Calculated properties

According to HSE06, BiNbO$_4$ (bismuth niobate) (I4$_1$/amd, #141) has a computed band gap E$_g$ of 3.83 eV. In experiments on BiNbO4 (Pnna), the band gap is 3.08 eV (powder, diffuse reflectance).

At the HSE06 level, Th$_2$AsON (Cmme, #67) shows a computed band gap E$_g$ of 1.29 eV.

According to r²SCAN, LiCuGe (I4mm, #107) has a computed band gap E$_g$ of 0.00 eV.

According to HSE06, K$_2$C$_2$O$_5$ (potassium pyrocarbonate) (Imm2, #44) has a computed band gap E$_g$ of 6.53 eV.